DFT results

We ran PBE on PbBrF (P4/nmm, #129) and found that its volume is 24.6 Å³/atom. Experiment gives it a volume of 22.10 Å³/atom (diffraction).
We ran PBE on chalcopyrite LiInS2 (I-42d) and found that its formation energy is -0.95 eV/atom.
When zircon-type ScAsO4 is calculated with HSE06, the formation energy is -2.36 eV/atom.
When Na3TaSe4 (P2_1, #4) is calculated with r²SCAN+rVV10, the formation energy is -1.13 eV/atom.
When KLi2F3 (Cmc2_1, #36) is calculated with a learned potential, harmonic, on a structure that the potential relaxed and DFT didn't, the lowest optical phonon at Γ (negative if imaginary) by a learned potential is 80 cm⁻¹, the highest phonon at Γ without the LO shift by a learned potential is 572 cm⁻¹, the lowest phonon among the waves that double the cell (negative if imaginary) by a learned potential is -38 cm⁻¹, the most imaginary phonon (negative, or 0 if there is none) by a learned potential is -38 cm⁻¹ and the top of the phonon spectrum by a learned potential is 638 cm⁻¹.
We ran HSE06 on CaYO2(NO2) (Cm) and found that its formation energy is -2.20 eV/atom.
When Sr2MgRuO6 (I4/m, #87) is calculated with PBE, the density is 5.29 g/cm³, the cohesive energy is 5.16 eV/atom and the states at Fermi level is 0.40 per eV per atom.
We ran r2SCAN on BaLaNbVO6 (Pc) and found that its magnetic moment is 0.00 μB/atom.